Ba2ScSbO6 in Fm-3m / r²SCAN / electronic permittivity: 4.20 / lowest optical vibration at Γ: 120 cm⁻¹ / highest vibration at Γ, with the longitudinal shift: 748 cm⁻¹
OsSbS in Pbca / r²SCAN+rVV10 / net moment: 0.0 μB per atom
MoS₂ (molybdenum(IV) sulfide) in P6̄2c / rev-vdW-DF2 / volume: 19 Å³ per atom [measured: MoS2 (R3m): volume 17.73 Å³/atom (diffraction)]
PtCdO₃ in Pnma / r²SCAN / energy of formation: -0.9 eV per atom
Sn₅Se₈ in R3̄m / r²SCAN+rVV10 / mean surface energy of the equilibrium shape: 0.27 J/m² / share of the equilibrium shape on its main form of face: 48 % / flatness of the equilibrium shape: 1.69 / elongation of the equilibrium shape: 1 / sphericity of the equilibrium shape: 0.85 / formation energy of a 5 nm particle: -0.342 eV per atom
RbHf4N5 in P63mc / r²SCAN / computed band gap: 0.0 eV
Tl₂La₅ in Pnma / r²SCAN / largest atomic moment: 0.10 μB / magnetisation: 0.02 T / size of the spin polarisation at Fermi level: 4 % / lead of parallel spins over the best other order: 6 meV per magnetic atom
Ni₄LaSi in Cmmm, (201) slab, no spin / r²SCAN / work function: 3.7 eV
antiferrodistortive strontium titanium oxide, (211) slab / r²SCAN / surface energy: 1.2 J/m²
Cs₂SiTe₃ in C2/m / r²SCAN+rVV10 / net moment: 0.0 μB per atom
Ga₂Mg₃BaGe₂O₁₀Cl₂ in P1̄ / derived from a search for surface states (r²SCAN) (remark: may differ on a face or cut of like energy) / share of the crystal's semilocal gap that the face keeps: 87 %
InLa₂Ge₂ in P4/mbm, (301) slab / r²SCAN+rVV10 / surface energy: 1.1 J/m²
Ga₂Si₂O₇ in P2₁/c / HSE / computed band gap: 5.6 eV
Ga₂Ca₆O in P2₁/c / r²SCAN / elongation of the equilibrium shape: 1.01 / flatness of the equilibrium shape: 1.11 / share of the equilibrium shape on its main form of face: 30 % / mean surface energy of the equilibrium shape: 0.60 J/m² / formation energy of a 5 nm particle: -0.808 eV per atom / sphericity of the equilibrium shape: 0.92
W2P in P21/m, (011) surface / r²SCAN / surface energy: 2.3 J/m²
Pd in Fm-3m, no spin / r²SCAN / energy of formation: 0.0 eV per atom